Ba2LaBiO6 [C2/m], -4.5% uniaxial strain along [010], other dimensions held / HSE06 / ⟨d_NN⟩: 2.216 angstrom / shortest La nearest-neighbour distance: 2.310 angstrom / d_max from La to its first coordination shell: 2.382 angstrom
La2Ni2GeP [P-6m2] / LDA / D(E) averaged from about 0.2 eV below to about 0.2 eV above E_F: 0.625 states/eV per atom
NaLiTa2S4 [P-3m1] / LDA+SOC / ΔH_f: -1.43 eV/atom
In2STe2 [Imm2] / r²SCAN / computed bandgap energy: 1.51 eV
orthorhombic CuGeO3 [Pmma], -1% biaxial strain in the (001) plane / r2SCAN+D3(BJ) (remark: not the ground state; without LO-TO splitting) / highest phonon wavenumber at q = 0 (without LO–TO splitting): 865 cm-1; vs measured: unstrained CuGeO3 (Pmma): highest zone-centre phonon 879 cm⁻¹ (Raman scattering)
Mg2PbSiSb4 [I-4], +1.6% (001) biaxial strain / r²SCAN / cell parameter a: 6.595 angstrom / unit-cell edge length c: 12.37 angstrom / mass per unit volume: 4.761 g cm⁻³ / ⟨d_NN⟩: 2.698 angstrom / shortest Si nearest-neighbour distance: 2.593 angstrom / d_max from Si to its first coordination shell: 2.593 angstrom
Mg2InSbN4 [Pmn21] / SevenNet-0 (machine-learned potential) / K_0: 119 GPa
HfAuCuZn [F-43m] / PET-OMat-S (machine-learned potential) / K_0: 132 GPa
Sr4SbTe2Cl [I4/mmm] / rVV10 (remark: doubtful) / electron effective mass: 0.37 m_e
Mo2AlC [R-3m] / PET-OMat-S (machine-learned potential) (remark: without LO-TO splitting) / highest phonon wavenumber at q = 0 (without LO–TO splitting): 610 cm-1
CuAgGeSeTe2 [P21] / PBEsol / modulus of rigidity (Hill average): 17.97 GPa / Young's modulus (Voigt–Reuss–Hill average): 48.64 GPa / Γ-point frequency of the computational cell's topmost phonon branch: 228.0 cm-1 / energy relative to the composition-weighted average of Ag2GeSeTe2 and Cu2GeSeTe2 in their Cmc21 forms: -1.401 meV per atom / Voigt-Reuss-Hill Poisson ratio ν_VRH: 0.353 / v_L (polycrystal): 3.611 km s⁻¹
Ga7NP6 [I-4m2] / DD-r2SCANH / computed bandgap energy: 1.74 eV
Lu3Cu2AgO6 [C2/m] / HSE06 / volume per atom: 15.1 A^3/atom
L10 IrMn [P4/mmm], +2.25% uniaxial strain along [001], other dimensions held / r²SCAN / ⟨d_NN⟩: 2.677 angstrom / shortest Mn nearest-neighbour distance: 2.677 angstrom / d_max from Mn to its first coordination shell: 2.762 angstrom
W3Ta [Pmm2] / r²SCAN / volume per atom: 16.6 A^3/atom
EuCu2Sn2 [C2/m] / r²SCAN / D(E) averaged from about 0.2 eV below to about 0.2 eV above E_F: 0.942 states/eV per atom / spin polarization near the Fermi level: 59.03 % / maximum spin magnetic moment on a single atom: 6.836 μ_B